First-principles data

With B3LYP, we obtain for AlB2-type manganese diboride a lattice constant a of 3.027 Å and a lattice constant c of 3.185 Å. In the lab, it shows a = 3.009, c = 3.037 Å (hexagonal). Calculations on PbO (P4/nmm) with B3LYP (remark: it relaxed far from the starting structure) yield an electronic permittivity of 3.84. Calculations on Rb2ZrF6 (rubidium hexafluorozirconate) (P-3m1) with HSEsol (remark: without LO-TO splitting) yield a highest zone-center phonon frequency of 592 cm⁻¹. Calculations on CsCl-type AlSc with DFT-LDA yield a lattice constant a of 3.307 Å. Experiment gives it a = 3.45 Å (CsCl type, 298 K). Calculations on BaZnF4 (barium zinc fluoride) (Cmc21) with r²SCAN yield a lattice constant a of 4.213 Å, a lattice constant b of 14.517 Å and a lattice constant c of 5.819 Å. When it is measured, a = 4.197, b = 14.546, c = 5.839 Å (295 K, diffraction, on the paper's own axes). Calculations on Co2GaV (Fm-3m) with DFT-LDA yield a volume of 11 Å³ per atom. Experimentally, Co2GaV (Fm-3m) has a volume of 12.08 Å³/atom (diffraction). With BEEF-vdW, we obtain for zircon-type neodymium vanadate (remark: 4f levels left out) a theoretical least direct gap of 2.95 eV. When it is measured, the optical gap is 3.72 eV (at room temperature, by reflectance and optical absorption, on a single crystal). Calculations on beta-gallium(II) sulfide with optB88-vdW yield a bulk modulus of 34 GPa. As measured, it has a bulk modulus of 37 GPa. With rev-vdW-DF2, we obtain for K2SiO3 (potassium metasilicate) (P21/c) a lattice constant a of 6.271 Å, a lattice constant b of 12.773 Å, a lattice constant c of 15.749 Å and a cell angle β of 107.39 degrees. Calculations on Pd(IO3)2 (palladium iodate) (Pbca) with r²SCAN0 yield a theoretical least direct gap of 4.21 eV. Calculations on cubic BaF2 (Fm-3m) with PBE+D3 yield an isotropic shear modulus of 24.3 GPa, an isotropic Young's modulus of 63.7 GPa, an isotropic Poisson's ratio of 0.313, an elastic constant C11 of 89.7 GPa, an elastic constant C12 of 40.1 GPa and an elastic constant C13 of 40.1 GPa. Measurements on BaF2 (Fm-3m) find a shear modulus of 25 GPa (cubic, 293 K, polycrystal average from single-crystal data), a Young's modulus of 65.6 GPa, a Poisson's ratio of 0.303 (295 K, Hill average of single-crystal elastic constants), a C11 of 91.1 GPa (single crystal, 300 K) and a C12 of 41.6 GPa (298 K, adiabatic). Calculations on paraelectric antimony sulfoiodide with vdW-DF3-opt2 yield a bulk modulus of 22 GPa. Calculations on scandium aluminate perovskite (Pnma) with MS2 yield an elastic constant C33 of 405 GPa, an elastic constant C44 of 125 GPa and an elastic constant C66 of 166 GPa. Calculations on 8H hexagonal perovskite Ba4LiO12Ta3 with HSEsol yield a theoretical band gap of 4.7 eV. With r²SCAN0, we obtain for zinc-blende boron phosphide (F-43m) an elastic constant C33 of 379 GPa, an elastic constant C44 of 207 GPa and an elastic constant C66 of 207 GPa. When it is measured, the C44 is 160 GPa (zincblende, 298 K, Brillouin scattering). With optB88-vdW, we obtain for chalcopyrite copper indium telluride an elastic constant C33 of 58.8 GPa, an elastic constant C44 of 25.3 GPa and an elastic constant C66 of 25.7 GPa. With PBE+D3, we obtain for LiMgO4V (Cmcm) a formation energy of -2.6 eV per atom. Calculations on BeTe (F-43m) with r²SCAN+D3 yield a bulk modulus of 61 GPa. Measurements on BeTe (F-43m) find a bulk modulus of 66.8 GPa (zinc blende (B3), powder, 300 K). With optB88-vdW, we obtain for wurtz-kesterite Li2Se4SnZn a formation energy of -0.8 eV per atom. With revPBE, Reuss's bound, as under hydrostatic pressure, we obtain for Y-123 (yttrium barium copper oxide) a bulk modulus of 86 GPa. In the lab, it shows a bulk modulus of 103 GPa (oxygen-deficient O7-δ, high-pressure X-ray diffraction). Calculations on powellite (calcium molybdate) with revPBE+D3 yield a volume of 13 Å³ per atom. In experiments on CaMoO4 (I41/a), the volume is 12.98 Å³/atom (diffraction). Calculations on B5BaKO9 (P21/c) (using the r²SCAN-relaxed structure) with r²SCAN0 yield a theoretical least direct gap of 7.82 eV. Calculations on B1 magnesium sulfide with PBE0 yield a volume of 18 Å³ per atom. When it is measured, the volume is 17.61 Å³/atom (diffraction). With r²SCAN, we obtain for marcasite-type ruthenium diphosphide a volume of 15 Å³ per atom. Measurements on RuP2 (Pnnm) find a volume of 14.42 Å³/atom (diffraction). Calculations on mullite-type Bi2Ga4O9 with BEEF-vdW yield an isotropic shear modulus of 49.3 GPa, an isotropic Young's modulus of 123 GPa, an isotropic Poisson's ratio of 0.250, an elastic constant C11 of 119 GPa, an elastic constant C12 of 58.9 GPa and an elastic constant C13 of 44.6 GPa. With r²SCAN+D3, we obtain for spinel CdFe2O4 (Fd-3m) a theoretical band gap of 1.5 eV. When it is measured, the band gap is 2.3 eV. Calculations on C15 Ir2Sc (Fd-3m) with BEEF-vdW yield a lattice constant a of 7.420 Å. In experiments on it, a = 7.347 Å (C15). Calculations on AlB2-type TiB2 (P6/mmm) with PBE+D3 yield a lattice constant a of 3.004 Å and a lattice constant c of 3.181 Å. As measured, it has a = 3.03, c = 3.22 Å (hexagonal). With vdW-DF2, we obtain for CuFeSe2 (P-42m) a spin moment of Fe of 2.87 μB. Calculations on AsKSe2 (Cc) with revPBE+D3 yield a formation energy of -0.6 eV per atom. With OFR2, we obtain for Cr2GaC (chromium gallium carbide) (P63/mmc) (remark: in its own antiferromagnetic order) a net magnetic moment of 0.0 μB per atom. Calculations on corundum-type titanium(III) oxide with r²SCAN+rVV10 yield an elastic constant C33 of 323 GPa, an elastic constant C44 of 112 GPa and an elastic constant C66 of 98.5 GPa.